Compound  Symmetry  System  Method  Remark  Result  expt.
Au2GaAsSe4  I-4  -  AM05  -  formation energy -0.06 eV per atom  -
MnPt5Co6  Cmmm  -  HSE06 hybrid DFT  -  calculated band gap E_g 0.00 eV  -
TaW2Cu  Fm-3m  -  DFT (PBEsol)  -  unit-cell edge length a 6.249 angstrom; theoretical density 16.66 g cm⁻³; mean NN distance 2.706 angstrom  -
Cd4MgS5  I-4m2  -  DFT (PBEsol)  -  static dielectric constant ε_0 9.0  -
AuPTe  Cm  +1.2% uniaxial strain along [010]  DFT (PBEsol)  -  cell volume per atom 21.8 A^3/atom  -
FeCo4Pt  F-43m  -  HSE06 hybrid DFT  -  cell volume per atom 12.8 A^3/atom  -
Ba3SiSe  Imma  -  r2SCAN meta-GGA  -  unit-cell edge length a 8.486 angstrom; unit-cell parameter b 12.60 angstrom; c-axis lattice parameter 8.154 angstrom; theoretical density 3.955 g cm⁻³; mean NN distance 3.171 angstrom  -
Mg4S2SeTe  P4/mmm  -  r2SCAN meta-GGA  -  formation energy -1.36 eV per atom  -
MgCl2  Fm-3m  -  DFT (PBEsol)  doubtful: the cell is unstable against strain in DFT  elastic tensor component C11 145.1 GPa; elastic tensor component C12 8.17 GPa; elastic tensor component C44 -13.57 GPa  -
Pb3CdSe4  I4/mmm  at 4 GPa  r2SCAN meta-GGA  -  unit-cell edge length a 5.967 angstrom; c-axis lattice parameter 11.78 angstrom; theoretical density 8.315 g cm⁻³; mean NN distance 2.880 angstrom; min. Pb–1NN distance 2.944 angstrom; maximum first-shell bond length around lead 3.129 angstrom  -
BaSrCa2Zn4Ge4  C2/m  -  HSE06 hybrid DFT  -  average DOS within approximately ±0.4 eV of the Fermi level 0.129 states/eV per atom  -
Cu3Sn  I4/mmm  -  HISS  -  cell volume per atom 14.3 A^3/atom  Cu3Sn (Cmcm): volume = 14.29 Å³/atom (293 K, diffraction)
Mg2HgS2Te  Imm2  on the lattice of Cd2HgS2Te  DFT (PBEsol)  -  calculated E_g^dir 0.837 eV  -
MgAs4O8  P-1  -  WC  doubtful  harmonic mean of the directional hole effective masses 1.456 m0  -
NiVO4  P2/c  at 3 GPa  HSE06 hybrid DFT  -  net magnetization 0.17 μ_B/atom  -
Hf2CoCu3Al2  P3m1  +1.6% uniaxial strain along [11-20], other dimensions held  HSE06 hybrid DFT  -  average DOS within approximately ±0.2 eV of the Fermi level 0.408 states/eV per atom; E_strained − E_unstrained 2.878 meV atom⁻¹; uniaxial stress (tension positive) 3.792 GPa  -